Task: estimate the optPBE-vdW result for orthorhombic BaPd2Si (Pmmn).
Answer: atomic volume 23.3 Å3/atom

Q: What does TM give for Ruddlesden–Popper K3Cd2F7?
A: The electron band mass is 0.52 mₑ.

Q: What does PET-OMat-S (machine-learned potential) give for Ni2PdSn4 (R-3m)?
A: The single-crystal elastic constant C44 is 50.47 GPa, the Poisson's ratio (Voigt–Reuss–Hill average) is 0.326, the longitudinal acoustic velocity (polycrystalline average) is 4.167 km/s, the v_t (polycrystal) is 2.118 km/s and the Debye temperature from elastic constants is 261.9 K.

Task: estimate the r2SCAN result for rhombohedral YNi2TaO6 (R3) (at the lattice parameters of ScNi2TaO6).
Answer: single-crystal elastic constant C33 253.3 GPa, single-crystal elastic constant C44 83.32 GPa, maximum local spin moment 1.596 μ_B, Poisson's ratio (Voigt–Reuss–Hill average) 0.353, longitudinal acoustic velocity (polycrystalline average) 6.335 km/s and v_t (polycrystal) 3.017 km/s

Task: estimate the PBEsol result for cubic perovskite SrTaO3 (Pm-3m).
Answer: atomic volume 13.0 Å3/atom

Task: estimate the r2SCAN result for orthorhombic Sr4Pd8Bi3Sb (Fmm2) (+3% equibiaxial strain in (010)).
Answer: atomic volume 25.1 Å3/atom

Q: What does TPSS give for hexagonal Hf2ZrCr3N6 (P-62m) (remark: doubtful: the average over energy may be far from the value at the Fermi level itself, and can even change the other way)?
A: The N(E) within ~0.4 eV of E_F is 0.669 states/eV per atom.

Task: estimate the rVV10 result for triclinic C10H8Br2F2N2Pd (P-1) (remark: doubtful).
Answer: electron band mass 2.19 mₑ

Q: What does r2SCAN-L give for monoclinic Mg2Ge3ZnO6 (Pm)?
A: The absorption edge at α = 10 μm⁻¹ is 2.097 eV, the 589 nm reflectivity is 23.84 %, the n(589 nm) is 2.814, the k at 589 nm is 0.484, the n(193 nm) is 2.062 and the k at 193 nm is 1.389.

Task: estimate the PBEsol result for cubic MoMnAs (P-43m).
Answer: atomic volume 15.1 Å3/atom

Q: What does PBEsol give for tetragonal Sr2IrPtSi2 (P-4m2)?
A: The atomic volume is 22.9 Å3/atom.

Task: estimate the HSE06 result for beta-cristobalite SiO2 (I-42d) (remark: doubtful: two programs disagree under PBEsol).
Answer: hole conductivity effective mass (directional harmonic mean) 2.501 mₑ

Q: What does LDA+U give for trigonal MgZnO2 (P3m1) (-1.5% axial strain in the [11-20] direction) (remark: doubtful)?
A: The hole conductivity effective mass (directional harmonic mean) is 0.844 mₑ.

Q: What does OFR2 give for Ca3MgO (Pm-3m)?
A: The N(E) within ~0.2 eV of E_F is 0.531 states/eV per atom.

Q: What does PBEsol give for tetragonal Mn3Au4In (I4/mmm) (remark: not the ground state)?
A: The formation energy is 0.00 eV/atom.

Task: estimate the rVV10 result for C6H16O14 (P-1) (at 1 GPa).
Answer: hole conductivity effective mass (directional harmonic mean) 1.887 mₑ

Task: estimate the r2SCAN+D4 result for monoclinic C7H8S (P2_1) (+2.4% equibiaxial strain in (010)).
Answer: hole conductivity effective mass (directional harmonic mean) 5.197 mₑ

Task: estimate the WC result for cubic Cr3Ge (Fm-3m) (remark: doubtful).
Answer: N(E) within ~0.2 eV of E_F 0.851 states/eV per atom, Fermi-surface average of v_F 2.195 10⁵ m/s, spin polarisation near the Fermi level -51.27 % and maximum local spin moment 1.370 μ_B

Q: What does r2SCAN+D3(BJ) give for V2Ti2S5Se3 (Pm)?
A: The magnetic moment is 0.19 μ_B/atom.

Q: What does LDA give for triclinic C34H44 (P-1) (under 3 GPa)?
A: The calculated direct gap E_g,dir is 1.288 eV.

Task: estimate the r2SCAN result for MnP-type palladium monogermanide (Pnma) (-1.2% equibiaxial strain in (001)).
Answer: unit-cell edge length a 5.684 Å, cell length b 3.540 Å, lattice parameter c 6.351 Å, calculated density 9.308 g/cm3, ⟨d_NN⟩ 2.486 Å and minimum distance from Pd to its nearest neighbors 2.486 Å
Experimentally, PdGe (Pnma) has a = 5.782, b = 3.481, c = 6.259 Å (diffraction, on the paper's own axes).

Task: estimate the HSE06@PBE result for YGaN2 (C2/m) (on the lattice of YInN2).
Answer: calculated direct gap E_g,dir 1.585 eV

Q: What does HSE06+D3 give for C6H5NO2 (P-1) (at 2 GPa) (remark: doubtful: two programs disagree under rVV10)?
A: The atomic volume is 8.6 Å3/atom.
Measurements on C6H5NO2 (P-1) at ambient pressure find a volume of 9.91 Å³/atom (295 K, diffraction).

Task: estimate the SCAN result for ScRh4In3 (Pmmm) (remark: doubtful: it includes the strain energy of another functional's geometry).
Answer: formation energy -0.68 eV/atom